CaPt₃B (P4mm, #99) was studied in AM05, where its average volume per atom equals 15.4 Å3/atom.

LaLuInF₇ (Amm2, #38) was studied in SevenNet-0 (machine-learned potential), where its average volume per atom equals 18.5 Å3/atom.

WC-type ZrSe was studied in DFT-PBEsol, where its average volume per atom equals 19.5 Å3/atom.

Within CAM-B3LYP, BaSr2ZnSi2O8 (P-3m1) is found to have an average volume per atom of 13.3 Å3/atom.

TaRuCo (P6₃/mmc, #194) was studied in DFT (r2SCAN), where its average volume per atom equals 13.6 Å3/atom.

Within hybrid DFT (HSE06), SrAg₂PbGe (C2, #5) is found to have an average volume per atom of 24.7 Å3/atom.

Within PET-OMAD-S (machine-learned potential), Pt₂InZn (Pmmm, #47) is found to have an average volume per atom of 15.6 Å3/atom.

TiRhAg₂ (I4/mmm, #139) (under an applied pressure of 4.5 GPa) was studied in DFT-PBEsol, where its average volume per atom equals 14.9 Å3/atom.

Nb₃W₂Mo (P2/m, #10) (+1.5% [001] uniaxial strain) was studied in DFT (r2SCAN), where its average volume per atom equals 16.8 Å3/atom.

Cs₂TeN₂ (R-3m, #166) was studied in MACE-MPA-0 (machine-learned potential), where its average volume per atom equals 34.5 Å3/atom.

Within hybrid DFT (HSE06), ordered Cd₀.₆Hg₀.₄Se₀.₂Te₀.₈ (R3m, #160) (biaxially strained by -2.4% in the (10-10) plane) is found to have an average volume per atom of 33.2 Å3/atom.

Within hybrid DFT (HSE06), ordered ZrW₀.₅Mo₁.₅ (R-3m, #166) is found to have an average volume per atom of 18.1 Å3/atom.

Within DFT (r2SCAN), MnPd₂PtO₆ (Cmmm, #65) (biaxially strained by -0.75% in the (001) plane) is found to have an average volume per atom of 11.2 Å3/atom.

CuInZrSe₃ (P2₁/m, #11) was studied in PET-OMat-S (machine-learned potential), where its average volume per atom equals 24.9 Å3/atom.

Within hybrid DFT (HSE06), Fe7Pd (R-3m) is found to have an average volume per atom of 12.8 Å3/atom.

Within DFT (r2SCAN), Mg2Hg2ZnS5 (R3m) (-2.25% biaxial strain in the (11-20) plane) is found to have an average volume per atom of 22.8 Å3/atom.

Within MS-PBEl, ZrNiCuAl (F-43m, #216) (biaxially strained by -0.75% in the (001) plane) is found to have an average volume per atom of 14.4 Å3/atom.

Ca₂LaCu (P4mm, #99) was studied in r2SCAN+SOC, where its average volume per atom equals 32.4 Å3/atom.

CuTlTe₂ (I-42d, #122) was studied in DFT (r2SCAN), where its average volume per atom equals 31.5 Å3/atom.

Within hybrid DFT (HSE06), MnFeInGa (Pmmm, #47) (biaxially strained by -3% in the (010) plane) is found to have an average volume per atom of 15.9 Å3/atom.

barium carbonate (Imm2, #44) was studied in WC, where its average volume per atom equals 15.9 Å3/atom. In experiments on BaCO3 (Pnma), the volume is 15.23 Å³/atom (298 K, diffraction).

NiSn (P6₃/mmc, #194) was studied in OFR2, where its average volume per atom equals 16.8 Å3/atom. In experiments on it, the volume is 18.18 Å³/atom (diffraction).

Within hybrid DFT (HSE06), CaNi₃ZnAl (P2/m, #10) (-0.5% [100] uniaxial strain) is found to have an average volume per atom of 14.9 Å3/atom.

Within SevenNet-0 (machine-learned potential), PbCd₂ZnSe₄ (Pm, #6) (biaxially strained by -1.2% in the (001) plane) is found to have an average volume per atom of 29.9 Å3/atom.